DFT results

ZnHgS₂ (R3m, No. 160) was studied in r2SCAN+rVV10, where its maximum directional lattice thermal conductivity at room temperature from the Boltzmann transport equation with r2SCAN equals 1.82 W/(m·K).
Within r2SCAN+rVV10, the (110) surface of AgZnInSe3 (I-42d) is found to have a γ_surf of 0.47 J m⁻².
Within DFT (r2SCAN), a Mo₃ThRb₂O₁₂(110) slab (C2/c, No. 15) is found to have an ionisation energy of 6.09 eV.
Within r2SCAN with the coupling to phonons, Li3Au13 (Amm2) is found to have an electronic heat capacity coefficient γ_el (r2SCAN functional) of 13.93 mJ/(mol K²).
Within r2SCAN+rVV10, the (10-11) surface of NaGeSbTe3 (P3m1) is found to have a γ_surf of 0.37 J m⁻².
ZrSr₆O₈ (Fm3̄m, No. 225) (temperature: 520, mass of: O, mass: 70.0) was studied in Boltzmann equation in r2SCAN, with O's mass set to 70, where its r2SCAN Boltzmann-transport lattice thermal conductivity κ_lat at 520 K, averaged over x, y and z, with the mass of one element artificially changed equals 2.22 W/(m·K), its maximum directional κ_L at 520 K from the r2SCAN phonon Boltzmann transport equation with one element's mass modified equals 2.22 W/(m·K), its lattice thermal conductivity along the least conductive direction at 520 K (BTE, r2SCAN, one element's atomic mass modified) equals 2.22 W/(m·K), its κ_L,max/κ_L,min at 520 K (r²SCAN, BTE, mass of one element modified) equals 1.00, its mean phonon thermal conductivity of the isotopically pure crystal at 520 K from the Boltzmann transport equation in r2SCAN, with the mass of one element altered equals 2.22 W/(m·K) and its mean relative phonon linewidth at 520 K (BTE, r2SCAN, one element's mass changed) equals 3.20 %.
Within G₀W₀@r2SCAN, tetragonal perovskite BTO is found to have a calculated minimum direct G0W0 band gap without excitonic effects of 3.92 eV.
Within DFT (r2SCAN), Al₃Pt₂ (P3̄m1, No. 164) is found to have a compression modulus of 169 GPa.
ZnCu₂SiSe₂S₂ (C2, No. 5) was studied in DFT (r2SCAN), where its m_h* along the lightest direction equals 0.88 m₀, its hole effective mass in the heaviest direction equals 0.99 m₀, its m*_DOS,h equals 1.69 m₀, its splitting between the top two valence bands at the VBM equals 0.00 eV, its closest approach in energy of the top valence band to the next lower band around the VBM equals 0.00 eV and its magnitude of the exchange splitting of the valence band edge equals 0.00 eV.
Within an independent-particle absorption spectrum (r2SCAN, shifted to HSE06's gap), ZnHg₂S₃ (Cmc2₁, No. 36) (gap: HSE06, wavelength: 589, thickness: 500) is found to have a calculated absorption onset relative to the band gap of 0.04 eV, a 589 nm refractive index of 2.75 and a birefringence at 589 nm of 0.035.
SnIn₂Te (I4̄2d, No. 122) was studied in DFT (r2SCAN), where its calculated Kane parameter E_p for the transition across the lowest direct bandgap equals 14.28 eV.
The (201̄) face of La₂SiO₅ (lanthanum oxyorthosilicate) (C2/c, No. 15) was studied in r2SCAN+rVV10, where its ionisation energy equals 6.15 eV.
Hf₃ScN₄ (Cmmm, No. 65) was studied in r2SCAN, from the optical spectrum, where its plasma frequency of the Drude term equals 7.49 eV.
Li₄PbO₄ (lithium orthoplumbate) (Cmcm, No. 63) was studied in r2SCAN, Reuss's bound at 300 K, where its bulk modulus (Reuss bound) at room temperature calculated with r²SCAN equals 65.6 GPa.
FeMnNiO₄ (Imma, No. 74) was studied in time-dependent LDA, where its energy loss at the strongest EEL peak by time-dependent density functional theory equals 23.7 eV.
The (11-20) surface of Ba2BiNbO6 (R-3) was studied in DFT (r2SCAN), where its ionisation energy equals 5.65 eV.
Within r2SCAN, harmonic, InYS₃ (P2₁/m, No. 11) is found to have a r2SCAN rms vibrational amplitude of In per Cartesian direction at 298 K of 0.1248 Å.
CaSc₂O₄ (calcium scandate) (Pnma, No. 62) was studied in hybrid DFT (HSE06), where its mean atomic volume equals 11.7 Å^3/atom. In the lab, it shows a volume of 12.20 Å³/atom (diffraction).
SnBa₂Se₃F₂ (Pnma, No. 62) (temperature: 300, mass of: Ba, mass: 300.0) was studied in Boltzmann equation in r2SCAN, with Ba's mass set to 300, where its coherence fraction κ_C/(κ_P + κ_C) at room temperature from r2SCAN BTE calculations with one element's mass modified equals 10.83 %, its Γ_4ph/Γ_total of heat-carrying phonons at room temperature (r2SCAN, BTE, mass of one element changed) equals 6.5 %, its mean free path above which phonons carry half of the heat at room temperature (Boltzmann transport equation, r²SCAN, altered mass for one element) equals 20.7 nm, its r2SCAN phonon thermal conductivity in the a direction at room temperature from Boltzmann transport theory with one element's mass artificially altered equals 1.57 W/(m·K), its r2SCAN lattice thermal conductivity κ_lat in the b direction at room temperature from the Boltzmann transport equation with one element's mass altered equals 1.21 W/(m·K) and its c-axis lattice thermal conductivity at room temperature from the Boltzmann transport equation in r2SCAN with the atomic mass of one element altered equals 1.19 W/(m·K).
Hg₂SiTe₄ (I4̄, No. 82) was studied in r2SCAN+rVV10, where its mean atomic volume equals 32.0 Å^3/atom.
Within r2SCAN+rVV10, sinhalite (AlMgBO₄) is found to have a compression modulus of 184 GPa.
The (0001) surface of Ni3In (P63/mmc) was studied in DFT (r2SCAN), where its electron work function equals 4.71 eV.
PdSr₃Ba₂ (Cmcm, No. 63) was studied in DFT (r2SCAN), where its mean atomic volume equals 48.5 Å^3/atom.
Within DFT (r2SCAN), ZnNi₂Ca₂ (Immm, No. 71) is found to have a magnetization M of 0.00 μB/atom.
Within TASK, SrGeO3 (Pm-3m) is found to have a TASK-calculated energy separation between the lowest direct gap and the fundamental gap of 0.80 eV.
Within DFT (r2SCAN), SnTiSi (C2/c, No. 15) is found to have a shear modulus of elasticity of 38 GPa and an elastic modulus (E) of 97 GPa.
Within r2SCAN+rVV10, GaBe₂LiSe₄ (I4̄2m, No. 121) is found to have a heat of formation of -0.95 eV atom⁻¹.
Within DFT (r2SCAN), a Tl₃Th(100) slab (Pm3̄m, No. 221) is found to have a γ_surf of 0.84 J m⁻².
Within r2SCAN+D4, Sb₄Te₃Se₃ (R3m, No. 160) is found to have a heat of formation of -0.21 eV atom⁻¹.
Within DFT (r2SCAN), stannite Cu2ZnSiTe4 (I-42m) is found to have an aa component of the lattice thermal conductivity tensor at room temperature (BTE with r2SCAN force constants) of 9.28 W/(m·K), a b-axis lattice thermal conductivity at room temperature from the Boltzmann transport equation with r2SCAN of 9.28 W/(m·K), a lattice thermal conductivity κ_L in the c direction at room temperature from the phonon BTE with the r2SCAN functional of 7.31 W/(m·K), a Λ_50 at room temperature (phonon BTE, r2SCAN) of 145.5 nm, an average LTC at room temperature excluding isotope scattering, from r2SCAN Boltzmann transport calculations of 8.85 W/(m·K) and a relative weight of four-phonon processes in the scattering of heat-conducting phonons at room temperature (r2SCAN Boltzmann transport) of 15.2 %.
Within r2SCAN, for the best-conducting or the mean polarisation, Mn3Co4Ge6 (Cmm2) (remark: above a zero of ε1 at 0.37 eV that is too damped to count) is found to have a lowest plasmon excitation energy (polarization-averaged or polarized along the best-conducting direction) of 19.07 eV.
Within r2SCAN+rVV10, AgPt₄Np (F4̄3m, No. 216) is found to have a mean atomic volume of 17.6 Å^3/atom.